Simulation summary

Compound & Symmetry & Case & Theory & Remark & Result & observed \\
\hline
RbNi2F5 & Imma, #74 & - & PBE+U & - & lattice constant a 6.274 Å; lattice constant b 7.429 Å; lattice constant c 10.57 Å & - \\
InAlS3 & R32 & - & PBE+D3 & - & calculated smallest direct gap 1.650 eV & - \\
ordered BaSnSe1.5Te1.5 & P-6m2, #187 & - & MACE-MPA-0 (machine-learned potential) & - & volume 33.5 Å³/atom & - \\
GaAl & R-3m & - & MACE-MPA-0 (machine-learned potential) & - & volume 17.3 Å³/atom & - \\
SrH2GeO4 & I-42d, #122 & - & GGA-PBEsol & - & formation energy -1.96 eV/atom & - \\
Ag2CrSiO5 & P4/nmm & - & PBE+U & - & volume 12.7 Å³/atom & - \\
beta-PtAl & - & - & r²SCAN & - & bulk modulus 206 GPa & - \\
ordered Sn0.25Si0.25Ge0.5 & P3m1, #156 & - & GGA-PBE & - & density of states within about 0.2 eV of the Fermi level 0.080 states/eV per atom & - \\
Pb2Ge5Si5 & P3m1 & +0.8% biaxial strain in the (0001) plane & LAK & - & calculated band gap 0.00 eV & - \\
In2Ga2P3Sb & Pm & - & GGA-PBE & doubtful: it includes the strain energy of another functional's geometry & formation energy -0.21 eV/atom & - \\
zincite (ZnO) & - & - & GGA-PBE & - & lattice constant a 3.287 Å; lattice constant c 5.306 Å; density 5.444 g/cm³; mean distance to the nearest neighbour 2.003 Å; shortest distance from Zn to its first shell of neighbours 2.003 Å; longest distance from Zn to its first shell of neighbours 2.011 Å & a = 3.249, c = 5.207 Å (wurtzite, 300 K), density = 5.6 g/cm³ (zincite) \\
WMoIrAg & Pmm2 & - & LAK & - & density of states within about 0.2 eV of the Fermi level 0.618 states/eV per atom; mean Fermi velocity 4.250 10⁵ m/s & - \\
SbVSe4 & - & freestanding sheet, +0.8% in-plane uniaxial strain perpendicular to the shortest lattice vector & LDA & - & calculated band gap 0.00 eV & - \\
Ta2F & Fmmm & - & GGA-PBEsol & - & calculated band gap 0.00 eV & - \\
KCuWN2 & P-4m2, #115 & - & PET-OMat-S (machine-learned potential) & - & lowest optical phonon at the zone centre (negative if imaginary) 45.61 cm⁻¹ & - \\
ordered Ba0.5Sr0.5Sb2O6 & P2/m, #10 & - & GGA-PBEsol & - & volume 15.3 Å³/atom & - \\
HfMoC2 & P4/mmm, #123 & - & GGA-PBEsol & - & volume 11.1 Å³/atom & - \\
ScAlO3 & R3c & -1.6% biaxial strain in the (0001) plane & PET-OMat-S (machine-learned potential) & - & energy relative to the unstrained cell 7.351 meV/atom; mean in-plane stress, positive in tension -7.626 GPa & - \\
ordered Ba0.5Ca0.5MnO3 & P4/mmm, #123 & +0.5% (001) biaxial strain & GGA-PBE & not the ground state & volume 11.6 Å³/atom & - \\
MoS2 & - & freestanding sheet & GGA-PBEsol & - & calculated band gap 1.80 eV & - \\
wurtzite InAs & - & - & PBEsol0 & - & calculated band gap 0.97 eV & InAs (wurtzite, P63mc): band gap = 0.44 eV (nanostructure, 300 K, polarized photocurrent spectroscopy) \\
SrHfO3 & Pm-3m & on the lattice of SrTiO3 & GGA-PBEsol & - & bulk modulus 330 GPa & - \\
RbCaF3 & Pm-3m & - & r²SCAN & - & lowest optical phonon at the zone centre (negative if imaginary) 65.00 cm⁻¹; mean electronic relative permittivity 2.078; long-wavelength refractive index (mean over directions) 1.442; birefringence (extraordinary less ordinary index) 0.000 & - \\
GeSn2N4 & P2_1/m, #11 & - & GGA-PBE & - & density 5.565 g/cm³; mean distance to the nearest neighbour 1.942 Å; lattice constant a 8.621 Å; lattice constant b 3.342 Å; lattice constant c 8.691 Å; β of the conventional cell 119.3 ° & - \\